Calculated properties

## CrB-type CaSi
r²SCAN+rVV10 results
width of the hyperbolic range of photon energy: 0.00 eV
chroma C*: 6
lightness L*: 69
redness a*: -6
yellowness b*: -3
least plasma energy over polarisations: 1.95 eV

## Br$_{6}$CrCs$_{2}$Sn in P4/mmm, tetragonal
r²SCAN+rVV10 results
volume: 34.0 Å³ per atom

## Li$_{5}$N$_{4}$Re in Pmmn, orthorhombic
r2SCAN meta-GGA results
static dielectric constant: 8.0

## GaPt$_{2}$Ti in P6$_{3}$/mmc, hexagonal
r²SCAN+rVV10 results
volume: 15.8 Å³ per atom

## Zr2CO in R-3m
r2SCAN meta-GGA results
density: 6.90 g/cm³
energy above competing phases: 26 meV/atom
cohesive energy: 7.43 eV/atom
states at Fermi level: 0.26 per eV per atom

## Cs$_{2}$I$_{6}$Se in Fm-3m, cubic
r²SCAN+rVV10 results
volume: 41.7 Å³ per atom

## As$_{3}$Cd$_{4}$Cs in P4/mmm, tetragonal, temperature: 300
r2SCAN meta-GGA results
ratio of the best direction's lattice thermal conductivity to the worst's at 300 K by the Boltzmann equation in r2SCAN: 2.91
share of the lattice thermal conductivity that is tunnelling between modes at 300 K by the Boltzmann equation in r2SCAN: 12 %
share of the heat-carrying phonons' scattering that is by four-phonon collisions at 300 K by the Boltzmann equation in r2SCAN: 20 %

## AuInMg in F-43m, cubic, wavelength: 633, thickness: 10
DFT (PBEsol) results
yellowness b*: 31
chroma C*: 31
share of sunlight that a flat surface absorbs: 23 %
share of daylight that a film 10 nm thick passes: 56 %
width of the hyperbolic range of photon energy: 0.00 eV

## LiMg2Au in Fm-3m
DFT (PBEsol) results
formation energy: -0.47 eV per atom

## CLa$_{2}$Sn$_{3}$Th$_{3}$ in P6$_{3}$/mcm, hexagonal
r²SCAN+rVV10 results
density: 8.80 g/cm³
energy above competing phases: -5 meV/atom
cohesive energy: 5.83 eV/atom
states at Fermi level: 0.65 per eV per atom

## Li$_{4}$P$_{2}$Zn in R3m, rhombohedral
r2SCAN meta-GGA results
density: 2.61 g/cm³
energy above competing phases: 26 meV/atom
cohesive energy: 2.79 eV/atom

## Ti5Sn3Se in P63/mcm
r2SCAN meta-GGA results
phonon-limited resistivity at 300 K along the best direction in r2SCAN: 48.15 μΩ cm
ratio of the highest to the lowest resistivity by direction in r2SCAN: 1.8
phonon-limited resistivity at 77 K by Ziman's formula in r2SCAN: 9.83 μΩ cm
rise of the phonon-limited resistivity with temperature at 300 K in r2SCAN: 0.369 % per K
Drude lifetime of the electrons at 300 K in r2SCAN: 15.0 fs
plasma energy in r2SCAN: 2.18 eV

## NaOSbSr$_{2}$ in Cmcm, orthorhombic
r2SCAN meta-GGA results
density: 4.35 g/cm³
energy above competing phases: 51 meV/atom
cohesive energy: 3.77 eV/atom

## CeRh2B2C in I4/mmm
r2SCAN meta-GGA results
net magnetic moment: 0.00 μB per atom

## Y2Ir2Ge3As in Immm
r2SCAN meta-GGA results
formation energy: -0.89 eV per atom

## C$_{2}$CoNaO$_{6}$ in P-3, trigonal
r2SCAN meta-GGA results
net magnetic moment: 0.00 μB per atom

## CaBiI in I4/mmm
r²SCAN+rVV10 results
net magnetic moment: 0.00 μB per atom

## Ba2HfO4 in I4/mmm
r2SCAN meta-GGA results
net magnetic moment: 0.00 μB per atom

## BaP$_{2}$Rh$_{2}$ in I4/mmm, tetragonal
r2SCAN meta-GGA results
mean absorption of a small sphere in water from 700 to 1350 nm: 9.9 μm² per μm³
mean absorption of a small sphere in water from 400 to 700 nm: 17.3 μm² per μm³

## Br$_{4}$PdRb$_{2}$ in P4/mmm, tetragonal
HSE06 hybrid DFT results
calculated least direct gap: 2.67 eV

## LaBiGeO5 in Cc
HSE06 with spin-orbit coupling results
linear coefficient of the valence edge's spin splitting in HSE06: 0.18 eV Å
overall share of the conduction edge's spins on one axis in HSE06: 63 %
excess of the least direct gap over the band gap with spin-orbit coupling in HSE06: 0.46 eV
overall share of the valence edge's spins on one axis in HSE06: 57 %
valley splitting of the valence edge in HSE06: 0.000 meV

## LaNaSe$_{2}$ in R-3m, rhombohedral
a calculation of effective masses (r²SCAN on HSE06's structure, without spin-orbit coupling) results
mean hole mass: 1.42 mₑ
density-of-states mass of the electrons: 1.55 mₑ
electron mass in the lightest direction: 0.65 mₑ
electron mass in the heaviest direction: 0.65 mₑ
electrons' distance to the next band at their edge: 1.09 eV
density-of-states mass of the holes: 4.42 mₑ

## AcSbO4 in I41/a
r2SCAN meta-GGA results
mean electron effective mass: 0.41 electron masses

## AlO$_{4}$Ta in P-42$_{1}$m, tetragonal
r2SCAN meta-GGA results
volume: 10.3 Å³ per atom
measured: AlO4Ta (C2/m): volume = 11.73 Å³/atom (diffraction)

## GaLiMg$_{2}$ in P6$_{3}$/mmc, hexagonal
r2SCAN meta-GGA results
net magnetic moment: 0.00 μB per atom

## wurtzite MgSe in P6$_{3}$mc, hexagonal
r2SCAN meta-GGA results
density: 3.26 g/cm³
energy above competing phases: -728 meV/atom
cohesive energy: 3.59 eV/atom
measured: MgSe (phase not stated): density = 4.21 g/cm³, cohesive energy = 662 kJ/mol (heats of formation)

## K$_{2}$N$_{4}$NbTa in I-4, tetragonal
r2SCAN meta-GGA results
volume: 18.3 Å³ per atom

## CdClS$_{2}$Sb in Pnma, orthorhombic
a calculation of effective masses (r²SCAN on HSE06's structure, without spin-orbit coupling) results
hole mass in the lightest direction: 2.08 mₑ
hole mass in the heaviest direction: 3.35 mₑ
holes' distance to the next band at their edge: 0.08 eV
electrons' least distance to the next band, among the states near their edge: 0.00 eV
holes' least distance to the next band, among the states near their edge: 0.00 eV
distance from the electrons' edge to the other spin's: 0.00 eV

## BaCoRuAs2 in I-4m2
r2SCAN meta-GGA results
formation energy: -0.71 eV per atom

## Mg2In2Te5 in P-3m1
rev-vdW-DF2 results
net magnetic moment: 0.00 μB per atom

## Li2CrO2F in P63/mmc
r²SCAN+U results
volume: 8.6 Å³ per atom

## CRe$_{3}$ in P6$_{3}$/mmc, hexagonal
a learned potential, Reuss's bound at 300 K, on a structure that the potential relaxed and DFT didn't results
Reuss bulk modulus at 300 K by a learned potential: 376.8 GPa